Simulation summary

Formula & Space group & Case & Theory & Remark & Result & measured \\
\hline
C14 TiMn2 & - & - & DFT (r2SCAN) & - & ΔEf -0.13 eV per atom & formation enthalpy -87 kJ/mol, or -0.3 eV per atom (give or take 0.023, at 298 K, by drop calorimetry) \\
cubic RbAlO2 & Fd-3m & - & DD-r2SCANH with spin-orbit coupling & - & computed band gap Eg 7.32 eV & - \\
monoclinic SmY15O24 & C2 & - & DFT (r2SCAN) & - & ΔEf -3.86 eV per atom & - \\
tetragonal Sr3Nb2O7 & I4/mmm & - & DFT (r2SCAN) & - & net spin moment 0.00 μB per atom & - \\
ScWSi & P-62m & (10-11) surface & DFT (r2SCAN) & - & surface energy σ 2.06 J m-2 & - \\
pyrochlore Dy2Sn2O7 & - & - & DFT (r2SCAN) & - & compression modulus 190 GPa & - \\
monoclinic Hg3SeS2 & C2 & - & DFT (r2SCAN) & - & average volume per atom 26.2 Å³/atom & - \\
SrSn2O3 & Pcca & - & a fit to the RPA's screening (on r2SCAN's bands) & - & range-separation parameter μ 1.19 Å⁻¹ & - \\
Fe3PtSb8 & P2/m & - & DFT (r2SCAN) & - & average volume per atom 21.7 Å³/atom & - \\
rhombohedral Tb3ThC2(0001) surface & R-3m & - & vdW-DF3-opt2 & - & surface energy σ 0.78 J m-2 & - \\
tetragonal Mg3CdTe4 & P-4m2 & - & G₀W₀@r2SCAN & - & one-shot GW band gap 3.39 eV & Mg3CdTe4 (alloy, F-43m): band gap 2.8 eV (film) \\
tetragonal PrIr2Zn4 & P4_2/mnm & - & r2SCAN+rVV10 & 4f moments left out & net spin moment 0.00 μB per atom & - \\
rhombohedral Ce2FeRu3 & R-3m & neutral vacant iron site & r2SCAN+rVV10 & - & net moment change per monovacancy (ΔM_vac) 2.57 μ_B & - \\
orthorhombic Mn3FeGe2 & Amm2 & - & r2SCAN+rVV10 & - & shear modulus 54 GPa; tensile modulus 138 GPa & - \\
tetragonal Fe5Ni2 & I4/mmm & - & DFT (r2SCAN) & - & ΔEf -0.03 eV per atom & - \\
monoclinic CuHg2InSe4 & Cm & interstitial aluminum & the study of a defect (r2SCAN+rVV10, against HSE06's band edges) & - & E_f(defect) at EF = (EV + EC)/2 for the most favorable chemical potentials 1.26 eV; midgap interstitial formation energy E_form relative to the elemental phase -0.57 eV & - \\